[GGA-PBEsol] Hf2NiGa (No. 123): calculated VBM–CBM gap = 0.0 eV
[HSE] ordered In2P0.5Sb0.5Bi (No. 115): calculated VBM–CBM gap = 0.0 eV
[TASK] Cs2SrF4 (I4/mmm), -0.5% biaxial strain in the (001) plane: calculated VBM–CBM gap = 9.3 eV
[r2SCANh] ordered In0.5Al0.5N (No. 8): calculated VBM–CBM gap = 2.3 eV [measured: In0.5Al0.5N (alloy, wurtzite, P63mc): optical gap = 2.56 eV (film, sputtered on sapphire, degenerate n-type 10^20-10^21 cm-3, Burstein-Moss shifted)]
[WC] SrRh2Zn (No. 166): calculated VBM–CBM gap = 0.0 eV
[HISS] MgCd2S2Te (No. 156), external pressure of 6 GPa: calculated VBM–CBM gap = 1.4 eV
[HSE] Cu2Ni2AgAuIn4 (Cm): calculated VBM–CBM gap = 0.0 eV
[SG4] Ta2Co3Cu (R-3m), +2.25% shear strain between [0001] and [1-100]: calculated VBM–CBM gap = 0.0 eV
[vdW-DF3-opt2] ordered CdSe0.2Te0.8 (No. 160): calculated VBM–CBM gap = 0.2 eV [measured: CdSe0.2Te0.8 (alloy, F-43m): band gap = 1.43 eV (photoluminescence)]
[DD-RSH-CAM] magnesium hexafluorostannate (MgSnF6) (No. 225): calculated VBM–CBM gap = 12.7 eV
[GGA-PBEsol] calcium iron hydride (Ca2FeH6) (No. 225): calculated VBM–CBM gap = 1.3 eV
[HSE] TiNi2Al9 (No. 2): calculated VBM–CBM gap = 0.0 eV
[r²SCAN] NaIn2Cl3 (No. 71): calculated VBM–CBM gap = 1.7 eV
[r²SCAN] AuPt2 (P-3m1), on the lattice of IrPt2: calculated VBM–CBM gap = 0.0 eV
[PBEsol+DMFT] ZrMn2S6 (P-3m1): calculated VBM–CBM gap = 0.2 eV
[HSE] Sr2Al3Ge (No. 166), with the lattice vectors of Sr2Al3Sn: calculated VBM–CBM gap = 0.0 eV
[HSE] Mg2SnGeN4 (I-4): calculated VBM–CBM gap = 3.0 eV
[LDA+U] MgCdZnO3 (No. 156), ε_[1-100] = -1.5%, uniaxial: calculated VBM–CBM gap = 0.6 eV
[HSE] NaBeAs (No. 129): calculated VBM–CBM gap = 2.0 eV
[HISS] Ba2GaNbO6 (Fm-3m), +3% biaxial strain in the (111) plane: calculated VBM–CBM gap = 5.2 eV
[GW (G₀W₀@PBE)] BaScF5 (P4/mmm), on the lattice of BaYF5: calculated VBM–CBM gap = 8.2 eV
[HSEsol] CoRhSi4 (P4/mmm): calculated VBM–CBM gap = 0.0 eV
[evGW0@r2SCAN] TeSeO6 (R-3): calculated VBM–CBM gap = 3.0 eV
[GGA-PBEsol] AgZnVS3O (No. 1): calculated VBM–CBM gap = 0.6 eV